vacancy-ordered double perovskite Cs2PtBr6 by PBEsol -> cell volume per atom 33.3 A^3/atom
KTaO3 (Pm-3m) by PW91 -> cell volume per atom 13.0 A^3/atom [lab value: volume 12.69 Å³/atom (298 K, diffraction)]
LiCu2Al (Fm-3m, No. 225) by PET-OMAD-S (machine-learned potential) -> bulk modulus B_0 91 GPa
IrCuAl (F-43m) by PET-OMAD-S (machine-learned potential) (remark: without LO-TO splitting) -> ω_max(Γ) 277 1/cm
B2 MgAg (Pm-3m) by LDA (VWN) -> DOS within ~0.2 eV of E_F 0.280 states/eV per atom, ⟨v_F⟩ 12.74 10⁵ m/s, Drude ħω_p (rms average over x, y and z) 8.533 eV, orientationally averaged ρλ figure of merit 9.085 10⁻¹⁶ Ω m²
BeZn2S2Se (P3m1, No. 156) by PBEsol -> cell volume per atom 18.6 A^3/atom
Ba2Si (Pnma, No. 62) by PET-OMAD-S (machine-learned potential) -> bulk modulus B_0 24 GPa
CoCuAl2 (Fm-3m, No. 225) by PBEsol -> room-temperature resistivity 10.0 micro-ohm cm
ZrNi2Al (Fm-3m) by PBEsol -> bulk modulus B_0 166 GPa
Ga3PBi2 (I-4m2, No. 119) by MACE-MPA-0 (machine-learned potential) -> ΔH_f -0.07 eV/atom
wurtzite ZnS, (0001) in-plane biaxial strain of +1.5% by PBEsol -> min. optical phonon freq. at Γ (imag. as negative) 68.92 1/cm
hcp Re (P63/mmc), -1.5% biaxial strain in the (10-10) plane by PET-MAD-S 1.6 (machine-learned potential) (remark: without LO-TO splitting) -> ω_max(Γ) 127 1/cm
WMo3N4 (P-6m2) by WC -> DOS within ~0.2 eV of E_F 0.358 states/eV per atom
zinc-blende GaSb (F-43m), -1.2% biaxial strain in the (001) plane by PBEsol -> bulk modulus B_0 55 GPa [lab value: unstrained GaSb (F-43m): bulk modulus 56.5 GPa]
layered hexagonal ScN by PBEsol -> bulk modulus B_0 171 GPa [lab value: ScN (Fm-3m): bulk modulus 221 GPa (powder, synchrotron XRD in a diamond anvil cell to 53.9 GPa)]
NaTlO2 (R-3m), at 1.5 GPa by PET-OMAD-S (machine-learned potential) -> isotropic average of the lattice thermal conductivity tensor at 300 K 5.156 W/(m·K), lattice contribution to the thermal conductivity normal to the c axis at 300 K 5.751 W/(m·K), κ_L along the c axis at 300 K 3.967 W/(m·K), lattice thermal conductivity (κ_xx + κ_yy + κ_zz)/3 at 300 K with one isotope per element 5.162 W/(m·K)
WMoN2 (Imm2, No. 44) by PBE -> cell volume per atom 10.3 A^3/atom
CoAl (R-3m, No. 166) by PBEsol -> calculated band gap 0.00 eV [lab value: CoAl (Pm-3m): band gap 0 eV (metallic, no gap)]
AgCuAl (F-43m, No. 216) by PBE -> ΔH_f 0.09 eV/atom
dhcp La by PBEsol -> cell volume per atom 33.9 A^3/atom [lab value: volume 37.42 Å³/atom (diffraction)]
NaZnSb (P4/nmm, No. 129), (001) in-plane biaxial strain of +1% by PW91 -> DOS within ~0.2 eV of E_F 0.120 states/eV per atom
Al4SbP3 (P-43m) by PBE -> calculated band gap 0.57 eV
PbHg2 (P6/mmm) by PBEsol (remark: without LO-TO splitting) -> ω_max(Γ) 96 1/cm
anti-NiAs-type NbN, +2% (0001) biaxial strain, out-of-plane dimension fixed by PBEsol -> in-plane ρλ product 22.95 10⁻¹⁶ Ω m², product of resistivity and electron mean free path along the c direction 15.15 10⁻¹⁶ Ω m², E_strain 20.89 meV atom⁻¹, direction-averaged in-plane stress σ_ip (positive for tension) 15.29 GPa
rock-salt SrS by r2SCANh -> calculated band gap 3.42 eV [lab value: band gap 4.1 eV]
YRh3Ga (Pm-3m) by PBEsol -> calculated band gap 0.00 eV
AgCuIn (F-43m) by r2SCAN (remark: without LO-TO splitting) -> ω_max(Γ) 178 1/cm
hexagonal Na3Sb (P63/mmc) by PBEsol -> cell parameter a 5.319 angstrom, unit-cell parameter c 9.460 angstrom, mass density 2.733 g/cm^3, mean NN distance 3.108 angstrom, mean Na–neighbor distance (9 nearest neighbors) 3.366 angstrom [lab value: a = 5.36, c = 9.5 Å (α, hexagonal), density 2.67 g/cm³ (Na3As type)]
cubic LaH2, (001) in-plane biaxial strain of -1% by PBE (remark: without LO-TO splitting) -> ω_max(Γ) 947 1/cm
RhIrAl2 (P4/mmm) by PBE -> DOS within ~0.2 eV of E_F 0.278 states/eV per atom, ⟨v_F⟩ 4.485 10⁵ m/s
HgF2 (Fm-3m), at 3 GPa by PBE0@PBE -> calculated lowest direct bandgap 3.727 eV
AuIn2 (Fm-3m), +0.5% uniaxial strain along [001] by PBEsol -> calculated band gap 0.00 eV [lab value: unstrained AuIn2 (Fm-3m): band gap 0 eV (a metal, no gap)]